SrCu2O2 (I41/amd), +0.5% biaxial strain in the (110) plane / GLLB-SC / calculated lowest direct band-gap energy E_dir 3.340 eV; vs measured: unstrained SrCu2O2 (tetragonal, I41/amd): optical gap 3.3 eV (direct, approximate)
GeHfO₃ (R3m) / DFT (r2SCAN) / calculated lowest direct band-gap energy E_dir 4.073 eV
C₁₂H₆S₆ (C2/c), fixed C₁₂H₆Se₆ cell / vdW-DF3-opt1 / calculated lowest direct band-gap energy E_dir 1.077 eV
Pb₄CdS₃Se₂ (R3m), biaxial ε∥ = -0.75%, (11-20) plane / hybrid DFT (HSE06) / calculated lowest direct band-gap energy E_dir 0.956 eV / E_strain 0.862 meV atom⁻¹ / avg. in-plane stress (+ = tension) -0.649 GPa
Mg₂HgCdTe₄ (P3m1), fixed Mg₂HgZnTe₄ cell / hybrid DFT (HSE06) / calculated lowest direct band-gap energy E_dir 1.537 eV / optical transition energy (median) 5.525 eV
LuOF (R-3m), fixed DyOF cell / HISS / calculated lowest direct band-gap energy E_dir 7.543 eV
CdGeO₃ (R-3c), fixed ZnGeO₃ cell / DFT (r2SCAN) / calculated lowest direct band-gap energy E_dir 2.698 eV
InVO4 (Cmcm), +1% biaxial strain in the (001) plane / DD-r2SCANH / calculated lowest direct band-gap energy E_dir 6.054 eV
HgInAsSe (R3m) / rMGGAC (remark: doubtful: the run may have ended in a false, metastable or unconverged electronic or spin state) / calculated lowest direct band-gap energy E_dir 0.665 eV
SO₂Cl₂ (Fdd2), pressurized to 2 GPa / DFT (LDA) / calculated lowest direct band-gap energy E_dir 4.070 eV
InAl₅As₄P₂ (P3m1) / DFT (LDA) / calculated lowest direct band-gap energy E_dir 1.533 eV
CsRbNaAs (P6₃mc), pressurized to 1 GPa / hybrid DFT (HSE06) / calculated lowest direct band-gap energy E_dir 0.895 eV
AlGaTeSSe (Pc) / B1WC / calculated lowest direct band-gap energy E_dir 2.911 eV
cristobalite-type GeO₂ (P4₁2₁2), [100]–[001] shear strain: +1.2% / hybrid DFT (HSE06) / calculated lowest direct band-gap energy E_dir 5.549 eV / directional harmonic mean hole mass ⟨1/mh*⟩⁻¹ 2.829 m_0 / E_strain 0.329 meV atom⁻¹ / shear component of the stress tensor 0.576 GPa; vs measured: unstrained GeO2 (rutile, P42/mnm): band gap 4.6 eV (single crystal, spectroscopic ellipsometry)
Cu₄ZnHgGe₂S₂Se₆ (Cm), biaxial ε∥ = -1.5%, (001) plane / SCAN0 / calculated lowest direct band-gap energy E_dir 1.644 eV
Bi12ZrO20 (I23) / hybrid DFT (HSE06) / calculated lowest direct band-gap energy E_dir 3.937 eV
InGa3P4 (P3m1), -3% biaxial strain in the (10-10) plane / hybrid DFT (HSE06) / calculated lowest direct band-gap energy E_dir 1.392 eV
CH3SiNO (Pnma), +2% biaxial strain in the (001) plane / HSE06+D3 / calculated lowest direct band-gap energy E_dir 7.207 eV / E_strain 0.319 meV atom⁻¹ / avg. in-plane stress (+ = tension) 0.230 GPa
CuC₂N₃ (Pnma), biaxial ε∥ = -1%, (001) plane / DFT-PBEsol / calculated lowest direct band-gap energy E_dir 2.614 eV
stannite Cu2ZnGeSe4 (I-42m), +2.25% biaxial strain in the (110) plane, other dimensions held / hybrid DFT (HSE06) / calculated lowest direct band-gap energy E_dir 0.720 eV / E_strain 10.10 meV atom⁻¹ / avg. in-plane stress (+ = tension) 3.154 GPa; vs measured: unstrained Cu2ZnGeSe4 (I-4): band gap 1.38 eV (powder, diffuse reflectance)
CdBH₅ (C2/c) / DFT-PBEsol / calculated lowest direct band-gap energy E_dir 2.264 eV
2H-CuAlO₂, [1-100]–[0001] shear strain: +6.75% / GLLB-SC / calculated lowest direct band-gap energy E_dir 4.195 eV
Cd2Al3GaS8 (C2) / M06-2X / calculated lowest direct band-gap energy E_dir 6.299 eV
KPF6 (R-3), +5.4% shear strain between [0001] and [11-20] / evGW0@r2SCAN / calculated lowest direct band-gap energy E_dir 13.18 eV